Computed values

When MoNi3 (Pmmn) is measured, the volume is 11.90 Å³/atom (diffraction). Calculations on MoNi3 (space group Pm-3n) with EAM (force field) yield a V/N of 12.5 A^3/atom. With DFT (PBEsol), we obtain for TiSi3NbC5 (space group P3m1) (+1% uniaxial strain along [0001], other dimensions held) an electronic density of states near the Fermi level (within about 0.2 eV) of 0.316 states/eV per atom, a strain energy per atom of 1.254 meV atom⁻¹ and a uniaxial stress (tension positive) of 3.724 GPa.